Calculated properties

* LiAsO3 (R-3c): RPBE (remark: doubtful) hole effective mass (harmonic mean over directions) 3.610 m_0
* CdF2 (P42/mnm): GW (G₀W₀@PBE) calculated minimum vertical band gap 5.624 eV; vs experimental value: CdF2 (Fm-3m): smallest direct gap 8.4 eV
* antifluorite Na$_2$Se (Fm-3m, No. 225): DFT-PBE average electron effective mass 0.23 m_0
* rhombohedral KO3Nb (R3m): PET-OMAD-S (machine-learned potential) (remark: without LO-TO splitting) highest-frequency Γ mode without LO–TO splitting 556 cm^-1; vs experimental value: highest zone-centre phonon 600 cm⁻¹ (A1(TO) frequency)
* zinc-blende CdSe: DFT-r2SCAN calculated minimum vertical band gap 1.023 eV; vs experimental value: band gap 1.7 eV (sphalerite, 300 K, direct)
* VGeSi (P4/nmm): PET-OMat-S (machine-learned potential) frequency of the lowest Γ-point optical mode (negative values denote imaginary frequencies) 145.9 cm^-1
* CuAu-type InGaP$_2$: DFT-PBEsol calculated band gap 0.9 eV; vs experimental value: InGaP2 (alloy, F-43m): band gap 1.9 eV (295 K)
* AlB2-type VB2 (P6/mmm): DFT-PBEsol cell volume per atom 8 A^3/atom; vs experimental value: volume 7.82 Å³/atom (diffraction)
* Ti$_3$CN$_2$ (P-3m1, No. 164): PET-MAD-S 1.6 (machine-learned potential) cell volume per atom 10 A^3/atom
* cristobalite-type BPO4 (I-4), +1.5% biaxial strain in the (100) plane: DFT-PBEsol cell length c 6.774 Å, D$_{calc}$ 2.668 g/cm³, average nearest-neighbour interatomic distance 1.482 Å, d$_{min}$(O–first shell) 1.468 Å, maximum first-shell bond length around oxygen 1.543 Å, strain along the (100) plane normal -0.030 %; vs experimental value: unstrained BPO4 (high-cristobalite type, I-4): c = 6.636 Å, density 2.76 g/cm³ (flotation)
* D022 TiAl$_3$ (I4/mmm, No. 139): DFT-r2SCAN frequency of the lowest Γ-point optical mode (negative values denote imaginary frequencies) 206.1 cm^-1, ab-plane electron-phonon resistivity at 300 K 9.234 μΩ cm, c-axis electron-phonon resistivity at 300 K 10.09 μΩ cm, electron-phonon coupling constant λ 0.169, electron mean free path (EMFP) at 300 K 16.05 nm; vs experimental value: TiAl3 (I4/mmm): resistivity 20 μΩ cm (film, approximate value)
* In$_2$GaPAs$_2$ (I-4m2, No. 119): SevenNet-0 (machine-learned potential) frequency of the lowest Γ-point optical mode (negative values denote imaginary frequencies) 63.15 cm^-1